Simulation summary

Ge4C (#12) by PET-OMat-S (machine-learned potential) (remark: without LO-TO splitting) => highest-frequency Γ mode without LO–TO splitting 619 1/cm
Ga4BAs5 (#160), uniaxially strained by +0.5% along [11-20] by HSE06 => computed minimum vertical band gap 0.603 eV, total energy per atom referenced to zero strain 0.214 meV per atom, uniaxial tensile stress (negative in compression) 0.651 GPa
Hf2SnSSe5 (Cm) by mTASK => computed band-gap energy 0.4 eV
MgHg3S2Te2 (#6), (001) plane strained biaxially by +1.6% by MN15 => computed minimum vertical band gap 1.537 eV
Sc2RuPd (#123) by r2SCAN (remark: doubtful) => mean magnitude of the group velocity on the Fermi surface 5.478 10⁵ m/s
NiRhAl2 (#156) by PBEsol => Debye temperature from elastic constants 433.8 K
cubic spinel zinc germanate by RS-DDH => computed band-gap energy 4.1 eV [lab value: Zn2GeO4 (R-3): band gap 4.68 eV]
SrSeS (#63), using the BaSeS cell parameters by HSEsol => computed minimum vertical band gap 1.998 eV
MgCdZnSe3 (#8) by r2SCAN+D3(BJ) => cell volume per atom 25 Å³/atom
SnPbGe2Si8 (#1) by r2SCAN => heat of formation 0.1 eV per atom
Ag2CuTaTe4 (P-42m), at 6 GPa by HSE06 => computed minimum vertical band gap 2.031 eV
Sr2WMoO8 (#82) by r2SCAN => cell volume per atom 15 Å³/atom
CuLu3Sb2Te2 (#115) by PBEsol => computed minimum vertical band gap 0.893 eV
Rb3TeF (Pm-3m), +1% biaxial strain in the (001) plane by r2SCAN => computed minimum vertical band gap 2.699 eV
ZnGeN2 (zinc germanium nitride) (#194) by LDA => cell volume per atom 13 Å³/atom [lab value: ZnGeN2 (Pna21): volume 11.40 Å³/atom (diffraction)]
MgIn2Se4 (P-42m) by PET-MAD-S 1.6 (machine-learned potential) => lowest optical phonon frequency at Γ (imaginary shown as negative) 55.42 1/cm
NS (sulfur mononitride) (#14), at 3 gigapascals by rVV10 (remark: without LO-TO splitting) => highest-frequency Γ mode without LO–TO splitting 910 1/cm
Pt7Au (Fm-3m) by r2SCAN => ρ_calc 20.88 g cm⁻³, mean nearest-neighbor separation 2.801 Å, lattice parameter along the a axis 7.922 Å, average distance from the Au site to its 12 nearest neighbors 2.801 Å
Ti2Ru (#63) by HISS (remark: doubtful: it includes the strain energy of another functional's geometry) => E − E(P4/mmm) -27.70 meV per atom
LaNiGa (P-6m2) by optPBE-vdW => DOS near EF (about ±0.2 eV) 0.821 states/eV per atom, mean magnitude of the group velocity on the Fermi surface 4.022 10⁵ m/s
Hg2Pb2TeSe3 (#42) by PBEsol (remark: doubtful: the cell and its end members may not have kept one structure) => formation energy referenced to the P-4m2 phases of HgPbSe2 and HgPbTe2 -0.856 meV per atom
Ir4BiSb3P4 (#1) by HSE06 => conduction-band effective mass 0.36 m0
LaYPd2 (#123) by r2SCAN => cell volume per atom 23 Å³/atom
Li2PbI4 (#12) by r2SCAN => ρ_calc 4.505 g cm⁻³, mean nearest-neighbor separation 2.825 Å, lattice parameter along the a axis 14.99 Å, b-axis lattice constant 4.717 Å, c 7.803 Å, β angle of the conventional unit cell 103.2 degrees
Pt3Si (#221) by HISS => DOS near EF (about ±0.2 eV) 0.260 states/eV per atom, mean magnitude of the group velocity on the Fermi surface 4.392 10⁵ m/s
BaAg2Sn2 (#69) by r2SCAN => computed band-gap energy 0.0 eV
ordered CaS0.75Se0.25 (#123) by r2SCAN => computed minimum vertical band gap 2.683 eV
Cr2FeAl (#47), (001) plane strained biaxially by -1.2% by SCAN+rVV10 (remark: doubtful) => computed band-gap energy 0.0 eV
SrZnO2 (Pnma) by rigid-ion Morse (force field) => cell volume per atom 14 Å³/atom [lab value: volume 13.90 Å³/atom (diffraction)]
AlNbO4 (aluminum niobate) (#30), uniaxially strained by +0.8% along [100] by SevenNet-0 (machine-learned potential) => total energy per atom referenced to zero strain 0.535 meV per atom, uniaxial tensile stress (negative in compression) 2.044 GPa
rhombohedral antimony (#166) by AM05 (remark: doubtful) => DOS near EF (about ±0.4 eV) 0.222 states/eV per atom
Sc3SbSe2 (#71), at 0.5 gigapascals by r2SCAN => lattice parameter along the a axis 3.949 Å, b-axis lattice constant 5.620 Å, c 11.87 Å, ρ_calc 5.226 g cm⁻³, mean nearest-neighbor separation 2.755 Å, average distance from the Sc site to its 6 nearest neighbors 2.801 Å